Calculated properties

Q: What does PBE give for WMoO6 (space group P21) (+2% biaxial strain in the (001) plane)?
A: The average volume per atom is 14.7 Å3/atom.

Q: What does rigid-ion Morse (force field) give for TiSi2O6 (space group C2, #5) (under biaxial strain of +2% in the (100) plane, other dimensions fixed)?
A: The total energy per atom referenced to zero strain is 1.970 meV/atom and the average of the two in-plane principal stresses (tension taken as positive) is 1.028 GPa.

Q: What does SCAN give for MnSi (space group F-43m)?
A: The electronic density of states near the Fermi level (within about 0.2 eV) is 0.301 states/eV per atom, the ⟨v_F⟩ is 7.512 10⁵ m/s, the electron spin polarization in an energy window around E_F is 47.09 % and the largest atomic spin magnetic moment is 3.414 μ_B.
In experiments on MnSi (B20, P213), the ordered moment is 0.4 μB (for Mn, approximate, helical ordered state).

Q: What does PBE give for Mn3PtAu2Sb3 (space group P3m1) (on the lattice of Mn3PtNi2Sb3)?
A: The electronic density of states near the Fermi level (within about 0.2 eV) is 0.412 states/eV per atom, the electron spin polarization in an energy window around E_F is -24.25 % and the largest atomic spin magnetic moment is 3.765 μ_B.

Q: What does PBEsol give for HfZr3O8 (hafnium zirconium oxide) (space group Pm, #6) ((001) biaxial strain, ε = -1.2%)?
A: The calculated direct band gap is 4.372 eV.

Task: estimate the PBE result for Ga5AlP2As4 (space group R3, #146) (pressurized to 2 GPa).
Answer: calculated direct band gap 0.829 eV

Task: estimate the WC result for NiAs-type CrSb (non-spin-polarized).
Answer: calculated E_gap 0.00 eV
As measured, CrSb (P63/mmc) has a band gap of 0 eV (a metal, no gap).

Q: What does r2SCAN+D3(BJ) give for Cd4SeTe3 (space group Pmm2)?
A: The bulk modulus B is 45 GPa.

Task: estimate the r²SCAN result for PbGe7 (lead germanide) (space group P3m1, #156) (remark: doubtful: it includes the strain energy of another functional's geometry).
Answer: E_f 0.14 eV/atom

Q: What does LDA give for La2Pt3Pd3 intermetallic (space group P-4m2, #115) ((100) biaxial strain, ε = +2%)?
A: The c is 8.397 Å, the mass density is 13.70 g/cm³, the mean nearest-neighbor separation is 2.910 Å, the shortest Pt–neighbor distance in the first coordination shell is 2.909 Å, the maximum first-shell bond length around platinum is 2.986 Å and the strain component in the direction normal to (100) is -2.437 %.

Q: What does SCAN give for Fe2As (space group P4/nmm) (spins alternating (100) planes)?
A: The calculated E_gap is 0.00 eV.
Measurements on Fe2As (P4/nmm) find a band gap of 0 eV (metallic, no gap).

Q: What does LDA give for ScInN2 (space group P-3m1)?
A: The average electron effective mass is 0.36 m_e.

Q: What does PET-OMat-S (machine-learned potential) give for Ni7Al2Ge2 (nickel aluminum germanide) (space group P-6m2, #187)?
A: The second-order elastic constant C44 is 40.39 GPa.

Task: estimate the LDA result for MgGeN2 (space group P3m1, #156).
Answer: E_f -0.64 eV/atom

Q: What does r2SCAN+D4 give for NaCu3O2 (sodium copper oxide) (space group R-3m, #166) (remark: doubtful: it includes the strain energy of another functional's geometry)?
A: The E_f is -0.74 eV/atom.

Task: estimate the PET-MAD-S 1.6 (machine-learned potential) result for GaAlTe3 (space group C2/m) (remark: without LO-TO splitting).
Answer: highest phonon wavenumber at q = 0 (without LO–TO splitting) 279 cm^-1

Q: What does SevenNet-l3i5 (machine-learned potential) give for RuNbO4 (ruthenium niobium oxide) (space group I-4m2, #119)?
A: The wavenumber of the lowest-lying optical phonon at the Brillouin zone centre (negative if imaginary) is -60.67 cm^-1.

Q: What does SevenNet-l3i5 (machine-learned potential) give for TaAs (tantalum arsenide) (space group P63mc, #186)?
A: The bulk modulus B is 161 GPa.

Q: What does PBE+D3(BJ) give for Al2NP (space group P-6m2, #187) (remark: doubtful)?
A: The directionally averaged hole effective mass (harmonic mean) is 1.212 m_e.

Task: estimate the PBEsol result for SrPd2Ge2 (strontium palladium germanide) (space group I4/mmm, #139).
Answer: E_f -0.73 eV/atom

Task: estimate the PBEsol result for Pb2HfNbO6 (lead hafnium niobium oxide) (space group R3m, #160).
Answer: average volume per atom 13.6 Å3/atom

Q: What does PBEsol give for TaP (space group P-6m2) (at 10 GPa)?
A: The electronic density of states near the Fermi level (within about 0.2 eV) is 0.136 states/eV per atom.

Q: What does SevenNet-0 (machine-learned potential) give for Ta3NbSe10 (tantalum niobium selenide) (space group Pmm2, #25)?
A: The wavenumber of the lowest-lying optical phonon at the Brillouin zone centre (negative if imaginary) is -28.74 cm^-1.

Q: What does PBEsol give for MgHgTe2 (magnesium mercury telluride) (space group P3m1, #156)?
A: The Hill-averaged shear modulus G_H is 12.14 GPa, the E_Hill is 32.98 GPa, the second-order elastic constant C11 is 57.31 GPa, the second-order elastic constant C12 is 33.49 GPa and the second-order elastic constant C13 is 25.97 GPa.